{"formula": "Cd3HgZnS5", "sg": "R3m", "xc": "GGA-PBEsol", "hole mass (harmonic mean over directions) [m_e]": 0.243, "shear modulus (Hill average) [GPa]": 18.80, "Young's modulus (Hill average) [GPa]": 51.32, "elastic constant C11 [GPa]": 91.24, "elastic constant C12 [GPa]": 48.39}
{"formula": "Cl2SiSr3", "sg": "No. 12", "case": "Cl-site S (S_Cl), site fraction 1/10", "xc": "HSE", "theoretical widest gap near the Fermi level [eV]": 0.282, "theoretical gap between filled and empty levels [eV]": 0.000}
{"formula": "Ag2HgSe4Si", "sg": "No. 31", "xc": "PET-MAD-S 1.6 (machine-learned potential)", "volume [Å³ per atom]": 25.8}
{"formula": "CuK2O2", "case": "slab cut parallel to the (110) plane, film thickness ~11 Å, plane indexed on the ordered lattice, Co replacing the outermost Cu atoms", "xc": "DFT-LDA", "remark": "doubtful: the run may have ended in a false, metastable or unconverged electronic or spin state", "work function [eV]": 3.78}
{"formula": "CFe2Sn2Y2 (010) surface", "sg": "No. 12", "case": "film 4.1 angstroms in thickness", "xc": "GGA-PBEsol", "surface energy [J/m²]": 1.60}
{"formula": "chalcopyrite CuInSe2", "case": "In-site Sb (Sb_In), site fraction 1/8", "xc": "BEEF-vdW", "remark": "doubtful: it includes the strain energy of another functional's geometry", "substitution energy [eV]": 1.51}
{"formula": "Pt12Si3Ge", "sg": "P-42m", "xc": "MS-B86bl", "remark": "doubtful: it includes the strain energy of another functional's geometry", "energy of formation [eV per atom]": -0.46}
{"formula": "HInO2", "sg": "P213", "case": "Pb substituting for In, 1 in 8", "xc": "GGA-PBEsol", "remark": "doubtful: the cell isn't fully relaxed", "theoretical widest gap near the Fermi level [eV]": 1.274, "theoretical gap between filled and empty levels [eV]": 0.000, "experimental value": "HInO2 (Pmn21): optical gap 3.7 eV (at an unstated temperature, by diffuse reflectance, on a powder)"}